crystal & symmetry & case & experiment & functional & result \\
\hline
beta-BiNbO$_{4}$ & - & - & band gap 3.36 eV (powder, diffuse reflectance) & r2SCAN & calculated VBM–CBM gap 3.03 eV \\
Ti$_{6}$Al$_{2}$C & P$\bar{3}$m1, no. 164 & (10$\bar{1}$0) slab & - & r2SCAN & surface energy γ 1.93 J m-2 \\
MgZn$_{2}$Te$_{3}$ & Cc, no. 9 & - & - & r2SCAN+rVV10 & ρ 4.99 g cm⁻³; signed distance to the hull of all other phases (positive above) 15 meV per atom; E$_{coh}$ per atom 2.80 eV per atom \\
Ba4ZrNb9O18 & I4/mmm & - & - & r2SCAN & middle principal plasma frequency normalised by the highest 1; solar absorptance of a flat surface 65 %; luminous transmittance in daylight (10 nm film) 48 %; plasmonic FOM (−Re ε/Im ε) at 633 nm 0.00; reflectivity at 633 nm 34 %; ΔR between polarizations at 633 nm 7 points \\
ordered Hg$_{0.75}$Zn$_{0.25}$S & P$\bar{4}$3m, no. 215 & wavelength: 355, thickness: 2000, diameter: 50, bias: 3, gap: HSE06, bands: hse06 & - & a photodiode's simulation (drift-diffusion, with HSE06's gap and carriers and r2SCAN+rVV10's spectrum) & photodiode 3 dB bandwidth 8.27 GHz; photodiode quantum efficiency (QE) at 355 nm 100 %; bandwidth × quantum efficiency 8.27 GHz; saturation photocurrent density 507.2 A/cm² \\
BaIn$_{2}$Sb$_{4}$ & Pnma, no. 62 & - & band gap 0.1 eV (approximate) & HSE06 & calculated minimum direct energy gap 0.65 eV \\
NaSr$_{3}$RuO$_{6}$ & R$\bar{3}$c, no. 167 & - & - & HSE06 with independent particles & V$_{d}$ (HSE06 bands) 8.7; electronic dielectric constant ε$_{∞}$ (HSE06, IPA) 4.24; optical absorption coefficient at 193 nm (HSE06 bands) 50.24 per μm \\
La2Pt2O7 & Fd-3m & - & - & HSE06 & calculated VBM–CBM gap 2.54 eV \\
PrIrSb & Pnma, no. 62 & - & - & r2SCAN & width of the hyperbolic energy window 0.00 eV; C* value in CIELAB colour space 3; perceptual lightness L* 69.8; CIELAB a* 3; color coordinate b* -1; minimum principal-axis plasma energy ħω_p,min 2.69 eV \\
coesite (SiO$_{2}$) & C2/c, no. 15 & (13$\bar{1}$) slab & SiO2 (amorphous): mean surface energy 0.259 J/m² (296 K, heat of solution) & r2SCAN+rVV10 & surface energy γ 2.23 J m-2 \\
α-B$_{2}$O$_{3}$ & - & - & band gap 9.0 eV (α, hexagonal) & HSE06 & calculated VBM–CBM gap 8.47 eV \\
CaMg$_{2}$N$_{2}$ & P$\bar{3}$m1, no. 164 & gap: HSE06 & - & the Bethe-Salpeter equation (on r2SCAN's bands, from HSE06's gap) & excitation energy of the lowest bright exciton (using the HSE06 band gap) 3.18 eV \\
TaW$_{7}$ & P4/mmm, no. 123 & - & - & r2SCAN & width of the hyperbolic energy window 0.00 eV; C* value in CIELAB colour space 3; perceptual lightness L* 78.7; CIELAB a* 2; color coordinate b* 2; minimum principal-axis plasma energy ħω_p,min 6.31 eV \\
BaYCuS$_{3}$ & Cmcm, no. 63 & - & - & HSE06 & atomic volume 23.2 Å^3/atom \\
V$_{6}$AlSn & Pm$\bar{3}$, no. 200 & no spin & - & r2SCAN & ρ 6.52 g cm⁻³; E$_{coh}$ per atom 4.48 eV per atom; density of states at the Fermi energy 1.991 per eV per atom \\
Li$_{7}$W$_{5}$O$_{16}$ & Cm, no. 8 & - & - & r2SCAN+U+rVV10 & ρ 6.89 g cm⁻³; signed distance to the hull of all other phases (positive above) 98 meV per atom \\
GdVO$_{3}$ & Pnma, no. 62 & - & - & r2SCAN+U & compression modulus 194 GPa \\
Ca$_{2}$FeTaO$_{6}$ & P2$_{1}$/m, no. 11 & - & - & HSE06 & calculated minimum direct energy gap 3.51 eV; calculated E$_{g}$ (with SOC) 3.43 eV \\
Zn$_{2}$SiO$_{4}$-III & Pnma, no. 62 & - & Zn2SiO4 (willemite, R-3): band gap 5.4 eV & evGW0 & calculated VBM–CBM gap 6.20 eV \\
ordered Ta$_{0.3}$Nb$_{0.7}$ & C2/m, no. 12 & (510) slab & - & r2SCAN & surface energy γ 2.32 J m-2 \\
SnGeTe2 & R3m & - & - & r2SCAN+rVV10 & atomic volume 29.5 Å^3/atom \\
MgZn2S3 & Cmc21 & - & - & Boltzmann equation in r2SCAN+rVV10 & wave-like tunneling fraction of the lattice thermal conductivity at 300 K from the Boltzmann transport equation with r2SCAN 1.00 %; ratio of κ$_{L}$ in the most conductive direction to that in the least conductive at 300 K (Boltzmann transport, r²SCAN) 1.17; 300 K lattice thermal conductivity (LTC) in the lowest-κ direction from r2SCAN Boltzmann transport calculations 14.56 W/m·K; average phonon linewidth-to-frequency ratio at 300 K from the Boltzmann transport equation with r2SCAN 1.30 %; direction-averaged lattice contribution to the thermal conductivity at 300 K from Boltzmann transport theory at the r2SCAN level 15.70 W/m·K \\
ordered ScSe$_{0.75}$S$_{0.25}$ & Cmmm, no. 65 & pair: S Se & - & PET-MAD, in a cluster expansion on structures that the potential relaxed and DFT didn't & anti-site defect concentration at T = 1000 K (MLIP-trained CE) 75 %; ordering energy ΔE$_{ord}$ (CE trained on ML potential energies) 5 meV per atom \\
NaCu$_{2}$O$_{2}$ & Pnma, no. 62 & - & - & Meep, on r2SCAN with the gap of HSE06 & wire-grid polarizer extinction ratio at 365 nm 5.9 dB; WGP transmission T (λ = 365 nm) 84 % \\